Computed values

With r2SCAN, we obtain for Ca<sub>4</sub>ScIn<sub>5</sub> (space group P4/mmm) an average volume per atom of 27.0 Å3/atom.

With r²SCAN+rVV10, we obtain for CuV<sub>2</sub>F<sub>12</sub> (space group P-1) an average volume per atom of 11.9 Å3/atom.

Calculations on LaYMn<sub>4</sub>Si<sub>4</sub> (space group P4/mmm) with r2SCAN yield an average volume per atom of 17.7 Å3/atom.

Calculations on Co<sub>2</sub>Ni<sub>13</sub> (space group P-1) with r2SCAN yield an average volume per atom of 10.5 Å3/atom.

Experimentally, Li2BaMg2Si2 (R-3m) has a volume of 22.52 Å³/atom (293 K, diffraction). Calculations on Li<sub>2</sub>BaMg<sub>2</sub>Si<sub>2</sub> (space group R-3m) with r2SCAN yield an average volume per atom of 22.5 Å3/atom.

With r2SCAN, we obtain for Mg5Bi (space group Pmmn) an average volume per atom of 23.8 Å3/atom.

With r²SCAN+rVV10, we obtain for C<sub>13</sub>H<sub>16</sub>N<sub>4</sub>O<sub>2</sub> (space group P-1) an average volume per atom of 8.7 Å3/atom.

Calculations on NiRhAsO6 (space group P-31c) with r²SCAN+U yield an average volume per atom of 10.1 Å3/atom.

With r2SCAN, we obtain for Hf<sub>2</sub>FeRh (space group P4/mmm) an average volume per atom of 16.4 Å3/atom.

With r²SCAN+rVV10, we obtain for Rb2NpS2Cl2 (space group I4/mmm) an average volume per atom of 32.4 Å3/atom.

With r2SCAN, we obtain for RbTl<sub>2</sub>ReF<sub>8</sub> (space group P2/m) an average volume per atom of 20.8 Å3/atom.

Calculations on Mg<sub>2</sub>AuAl<sub>3</sub> (space group P6<sub>3</sub>/mmc) with r2SCAN yield an average volume per atom of 17.7 Å3/atom.

With r²SCAN+rVV10, we obtain for C<sub>14</sub>H<sub>23</sub>NOSi (space group P-1) an average volume per atom of 8.4 Å3/atom.

Calculations on BaPd<sub>4</sub>Bi<sub>12</sub> (space group Im-3) with r²SCAN+rVV10 yield an average volume per atom of 28.7 Å3/atom.

Calculations on LaRh4B (space group P6/mmm) with r2SCAN yield an average volume per atom of 15.6 Å3/atom.

With r2SCAN, we obtain for Ti<sub>4</sub>Al<sub>3</sub> (space group P6/mmm) an average volume per atom of 16.2 Å3/atom.

Experiment gives YbPdSn2 (Cmcm) a volume of 22.63 Å³/atom (diffraction). Calculations on YbPdSn<sub>2</sub> (space group Cmcm) with r2SCAN yield an average volume per atom of 22.7 Å3/atom.

Calculations on Ca4Zr3TaN8 (space group R-3m) with r2SCAN yield an average volume per atom of 12.9 Å3/atom.

Calculations on ScCuAuGa (space group F-43m) with r2SCAN yield an average volume per atom of 16.1 Å3/atom.

With r2SCAN, we obtain for KCaCuH<sub>4</sub> (space group P2<sub>1</sub>/m) an average volume per atom of 14.5 Å3/atom.

Measurements on FeUO4 (Pbcn) find a volume of 12.42 Å³/atom (diffraction). With r²SCAN+U, we obtain for FeUO<sub>4</sub> (space group Pca2<sub>1</sub>) an average volume per atom of 12.8 Å3/atom.

With r2SCAN, we obtain for BaAg<sub>5</sub>Sn<sub>7</sub> (space group Imm2) an average volume per atom of 24.3 Å3/atom.

Calculations on FrZn<sub>2</sub>Br<sub>5</sub> (space group P2<sub>1</sub>/m) with r²SCAN+rVV10 yield an average volume per atom of 32.7 Å3/atom.

Calculations on TlAgTeF<sub>6</sub> (space group P3) with r2SCAN yield an average volume per atom of 17.1 Å3/atom.